{"formula": "HfTe2 (hafnium ditelluride)", "sg": "R-3m, No. 166", "xc": "r²SCAN+D3(BJ)", "atomic volume [Å3/atom]": 32}
{"formula": "MgCN2", "sg": "R-3m", "case": "-1% uniaxial strain along [0001]", "xc": "DD-r²SCANH", "calculated energy gap [eV]": 6.7}
{"formula": "Rb2CaZnF6", "sg": "Fm-3m, No. 225", "xc": "GGA-PBEsol", "atomic volume [Å3/atom]": 16}
{"formula": "ordered Cs0.5Rb0.5YO2", "sg": "P-6m2, No. 187", "case": "on the lattice of CsRbLa2O4", "xc": "HSE", "calculated energy gap [eV]": 4.3}
{"formula": "Sr2BaBN3", "sg": "P4/mmm", "xc": "GGA-PBEsol", "atomic volume [Å3/atom]": 19}
{"formula": "Mn3Pb", "sg": "P6_3/mmc, No. 194", "xc": "GGA-PBEsol", "frequency of the lowest Γ-point optical mode (negative values denote imaginary frequencies) [cm-1]": 22.14}
{"formula": "KBrF6 (potassium hexafluorobromate)", "sg": "R-3, No. 148", "case": "on the lattice of KClF6", "xc": "RS-DDH", "calculated energy gap [eV]": 6.9}
{"formula": "InPdCu2Sn8", "sg": "I4/mmm", "xc": "MACE-MPA-0 (machine-learned potential)", "Voigt–Reuss–Hill shear modulus [GPa]": 7.93, "Young's modulus (Voigt–Reuss–Hill average) [GPa]": 22.77, "c11 [GPa]": 76.50, "c12 [GPa]": 51.38, "c13 [GPa]": 47.23, "c33 [GPa]": 79.51}
{"formula": "α-strontium metasilicate", "case": "+1.6% biaxial strain in the (100) plane", "xc": "PET-OMAD-S (machine-learned potential)", "atomic volume [Å3/atom]": 15, "measured": "unstrained SrSiO3 (C2/c): volume = 14.87 Å³/atom (293 K, diffraction)"}
{"formula": "ordered Rb0.5K0.5TlBr1.5Cl0.5", "sg": "Pm, No. 6", "xc": "HSE", "mean bond length at the Cl site for 6-fold coordination [Å]": 3.316, "mean bond length at the Br site for 6-fold coordination [Å]": 3.384}
{"formula": "ZrPd2O6", "sg": "P-31m", "case": "-1% uniaxial strain along [1-100]", "xc": "GGA-PBEsol", "frequency of the lowest Γ-point optical mode (negative values denote imaginary frequencies) [cm-1]": 194.8}
{"formula": "ordered Zn0.25Hg0.75S0.75Se0.25", "sg": "R3m, No. 160", "xc": "PET-OMAD-S (machine-learned potential)", "frequency of the lowest Γ-point optical mode (negative values denote imaginary frequencies) [cm-1]": 16.67}